Compound & Space group & Case & Method & Result & measured \\
\hline
HfZr5GaSb2 & Amm2 & -1% biaxial strain in the (001) plane & HSE06 & density of states within about 0.2 eV of the Fermi energy 0.266 states/eV per atom; elastic strain energy 3.086 meV atom⁻¹; ⟨σ$_∥$⟩ (tension positive) -2.298 GPa & - \\
B2 CuTi & - & - & EAM (force field) & V/N 14.7 Å³/atom & CuTi (P4/mmm): volume = 14.08 Å³/atom (diffraction) \\
tetragonal ordered Si$_{0.5}$Sn$_{0.5}$ & I$\bar{4}$ & - & evGW@r2SCAN & calculated E$_g$^dir 1.546 eV & - \\
rhombohedral CdAlPTe & R3m & - & HSE12 & calculated E$_g$^dir 1.497 eV; harmonic average of the effective mass of holes over crystal directions 0.300 m_0 & - \\